When Ti_Ta (site 1 of 2) in monoclinic TaTe2 in C2/m (1 out of 9) is calculated with r2SCAN, the D(E) averaged from about 0.4 eV below to about 0.4 eV above EF is 0.418 states/eV per atom.
When tetragonal HfGaAl in P4/nmm is calculated with PBEsol, the heat of formation is -0.4 eV per atom.
When the (010) surface of Zr2RhAu6 in C2/m (5.8 Å film) is calculated with HSE06, the D(E) averaged from about 0.2 eV below to about 0.2 eV above EF is 0.395 states/eV per atom.
When Ge_Si in wurtz-stannite Cu2CdSiS4 (1 out of 4) is calculated with r2SCAN0, the calculated largest energy gap near the Fermi level is 3.166 eV and the calculated HOMO-LUMO gap is 3.166 eV. When undoped Cu2CdSiS4 (wurtz-stannite, Pmn21) is measured, the band gap is 2.45 eV (300 K, indirect).
We ran PBEsol on neutral Cu_Pt (site 3 of 4) in tetragonal Pt9CuSn2 in P4/mmm (24-atom supercell) and found that its D(E) averaged from about 0.4 eV below to about 0.4 eV above EF is 0.688 states/eV per atom.
We ran LDA on rhombohedral PbSnSe2 in R-3m (remark: doubtful: it includes the strain energy of another functional's geometry) and found that its heat of formation is -0.5 eV per atom.
We ran DD-RSH-CAM on hexagonal Pm2O3 (remark: 4f levels left out) and found that its calculated largest energy gap near the Fermi level is 6.189 eV and its calculated HOMO-LUMO gap is 6.189 eV.
When neutral Ti_Au in orthorhombic Ti3AuC in Cmcm (vs. pure elements, 30 atoms/cell) is calculated with SOGGA11 (remark: doubtful: it includes the strain energy of another functional's geometry), the defect formation energy is 2.0 eV.
We ran HSE06 on a neutral Cu vacancy (next to 1 Au, 6 Cu and 4 Ga) in Au3Cu7Ga4 in P-1 (28-atom cell, from the pure elements) (remark: doubtful: it includes the strain energy of another functional's geometry) and found that its defect formation energy is 0.2 eV.
When a (1 0 1) slab of tetragonal Nb5CrMn4 in P4/mmm (11.9 Å thick film) is calculated with r2SCAN+rVV10, the net magnetic moment μ is 0.5 Bohr magnetons per atom.
When a neutral Si vacancy (14-fold site) in ZrTiGeSi3 in C2221 (36-atom cell) is calculated with r2SCAN+rVV10, the D(E) averaged from about 0.4 eV below to about 0.4 eV above EF is 0.420 states/eV per atom.
We ran PBEsol on the (11-20) surface of TiIr2RhAl4 in R-3m (10.7 Å film) (remark: not the ground state) and found that its net magnetic moment μ is 0.0 Bohr magnetons per atom.
When S_O (site 1 of 4) in orthorhombic Mg7ZnO8 in Pmmm (1 out of 16) is calculated with HSE06, the calculated largest energy gap near the Fermi level is 4.866 eV and the calculated HOMO-LUMO gap is 4.866 eV.
When HfNiP in Pnma is calculated with r2SCAN, the cell length a is 6.280 Å, the cell length b is 3.686 Å and the length of lattice vector c is 7.099 Å. In the lab, HfNiP (Pnma) shows a = 6.24, b = 3.716, c = 7.135 Å (on the paper's own axes).
We ran PBEsol+D3 on Sb substituting for Te in Cd3HgSe2Te2 in Cmm2 (1 in 8) and found that its calculated HOMO-LUMO gap is 0.000 eV.
We ran HSE06 on a (1 0 0) slab of tetragonal TaNbPd in P4/nmm (6.5 Å thick film) and found that its work function Φ is 3.8 eV.